Compound  Symmetry  System  Method  Remark  Result  observed
monoclinic Y2NBr3  #12  -  r2SCAN  -  average bond length from Br to its 3 closest atoms 2.943 Å  -
NiAu4Zn3  P4/mmm  -  PET-OMat-S (machine-learned potential)  without LO-TO splitting  highest Γ-point phonon frequency 180 cm-1  -
UWB4  Cmmm  -  PBEsol  doubtful  magnetic moment 0.11 Bohr magnetons per atom  -
tetragonal CaCu4Sb2  #136  -  MS0  doubtful: it includes the strain energy of another functional's geometry  E_form -0.25 eV per atom  -
monoclinic HfTa4VC4  #10  -  HSE06  -  N(E) within ~0.4 eV of EF 0.261 states/eV per atom  -
tetragonal AuAsO4  #82  -  r2SCAN  -  volume 13.6 Å³/atom  -
Sc5PS4  Immm  (010) surface, 10.3 Å film  MACE-MPA-0 (machine-learned potential)  -  specific surface energy 0.57 J m⁻²  -
Cs7Fe4F15  P21/c  -  r2SCAN  -  a-axis length 7.856 Å; b 11.07 Å; lattice parameter c 11.70 Å; β (conventional cell) 91.96 deg  a = 7.897, b = 11.077, c = 11.819 Å (diffraction, on the paper's own axes)
Y2Rh2Zn  Immm  (010) surface, 5.8 Å film  HSE03  -  workfunction 3.36 eV  -
orthorhombic Ta2InSe2S2 (1 0 0) surface  #44  5.1-Å-thick slab  LDA  -  theoretical bandgap 0.00 eV  -
orthorhombic Sr4Pd8In3Ga  #42  -  r2SCAN  -  average bond length from Ga to its 6 closest atoms 2.582 Å  -
infinite-layer SrCuO2  #123  point defect Y_Sr, 1/8 substitution  r2SCAN  -  energy of substitution -2.69 eV  -
HfMn4Ga  F-43m  Ge substituting for Ga, 1 in 4  r2SCAN  doubtful: the cells may be in different spin or electronic states, so their differences needn't come from the stated change  N(E) within ~0.4 eV of EF 0.761 states/eV per atom; degree of spin polarisation around EF -20.48 %; net spin magnetic moment per cell 16.28 Bohr magnetons; largest single-site spin moment (m_max) 2.945 Bohr magnetons  -
orthorhombic Nb3W3Mo2  #71  point defect Nb_W[0] (next to 4 Mo, 2 Nb and 2 W), calculated in a cell of 32 atoms  r2SCAN  -  N(E) within ~0.4 eV of EF 0.537 states/eV per atom  -
rhombohedral LiLa2FeO6  #148  point defect Al_O, 1/24 substitution  HSE06  not the ground state  theoretical max. energy gap near EF 2.009 eV; theoretical gap between the highest occupied and lowest unoccupied levels 2.009 eV; net spin magnetic moment per cell 17 Bohr magnetons; largest single-site spin moment (m_max) 4.067 Bohr magnetons  -
Pd2Te2SeS  -  Cl substituting for Se in a sheet, 1 in 4  r²SCAN+D3(BJ)  -  a-axis length 3.806 Å; thickness d from the bottommost to the topmost atom 7.923 Å; mean dopant-site bond length (CN = 3) 2.651 Å; ΔA_atom/A_atom -0.819 %  -
tetragonal IrNi5Zn4 (1 1 0) surface  #123  5.6-Å-thick slab  PBEsol  -  specific surface energy 2.14 J m⁻²  -
MnB2  P6/mmm  N substituting for B, 1 in 16  PET-OMat-S (machine-learned potential)  -  energy of substitution 1.98 eV  -
monoclinic Mg2Cd4S4TeSe  #8  -  r2SCAN  -  direction-averaged hole mass mh (harmonic mean) 0.447 m0; Voigt–Reuss–Hill shear modulus 17.05 GPa; E_VRH 46.34 GPa; mixing energy relative to MgCd2S2Te and MgCd2S2Se in the Imm2 structure 2.736 meV/atom; Poisson's ratio (Voigt–Reuss–Hill average) 0.359; longitudinal sound velocity vl (polycrystalline) 4.224 km/s  -
tetragonal Ta4N5 (1 0 0) surface  #87  3.4-Å-thick slab  HSE06  -  theoretical bandgap 0.00 eV  -
hexagonal InGaAlN3  #186  point defect Pb_In, 1/8 substitution  r²SCAN+rVV10  -  energy of substitution 2.65 eV  -
trigonal SrMgAl4  #164  point defect Cd_Mg, 1/9 substitution  TM  doubtful: it includes the strain energy of another functional's geometry  energy of substitution 0.40 eV  -
tetragonal Cs3CdCl5  #140  point defect Li_Cd, 1/4 substitution  SevenNet-0 (machine-learned potential)  -  energy of substitution -0.47 eV  -
Hf5Rh4Cu  P4/mmm  (110) surface, 6.9 Å film  r2SCAN  -  N(E) within ~0.2 eV of EF 0.580 states/eV per atom  -
B2 MnPd  Pm-3m  Ag substituting for Mn, 6.25% Ag  r2SCAN  not the ground state  N(E) within ~0.4 eV of EF 0.425 states/eV per atom; degree of spin polarisation around EF -32.81 %; net spin magnetic moment per cell 69.43 Bohr magnetons; largest single-site spin moment (m_max) 4.284 Bohr magnetons  -
tetragonal LaPd4Sn6 (0 0 1) surface  #121  10.0-Å-thick slab  HSE06  -  workfunction 4.48 eV  -
CdHg3Te4  R3m  neutral H interstitial, 32-atom cell  r2SCAN  -  theoretical gap between the highest occupied and lowest unoccupied levels 0.000 eV  -
tetragonal ordered Mg0.8Zn0.2Y (1 0 1) surface  #123  10.8-Å-thick slab  vdW-DF3-opt1  -  theoretical bandgap 0.00 eV  -
trigonal BaMg2PNO8  #143  -  vdW-DF3-opt2  doubtful: the cell and its end members may not have kept one structure  mixing energy relative to BaMg2P2O8 and BaMg2N2O8 in the P-3 structure 15.90 meV/atom  -
trigonal Hf2ZrS4Se2  #164  point defect V_Se[0], calculated in a cell of 36 atoms  r²SCAN+D3(BJ)  doubtful: the moment doesn't fit the electron count, so bands are partly filled on this k-mesh  net spin magnetic moment per cell 1.78 Bohr magnetons; largest single-site spin moment (m_max) 0.258 Bohr magnetons  -
L12 FePd3  Pm-3m  Al substituting for Fe, 1 in 8  MS-PBEl  -  N(E) within ~0.4 eV of EF 0.777 states/eV per atom; degree of spin polarisation around EF -33.67 %; net spin magnetic moment per cell 31.29 Bohr magnetons; largest single-site spin moment (m_max) 3.451 Bohr magnetons  -
Ti4BiN2S  P-6m2  Zr substituting for Ti (site 1 of 2), 1 in 16  r²SCAN-L  doubtful: it includes the strain energy of another functional's geometry  energy of substitution 0.04 eV  -